Computed values

AuAgIn3 (C2) / PBEsol / volume per atom 23 Å³/atom
Ti (P6/mmm) / PBEsol / volume per atom 16 Å³/atom; vs experiment: Ti (P63/mmc): volume 17.64 Å³/atom (diffraction)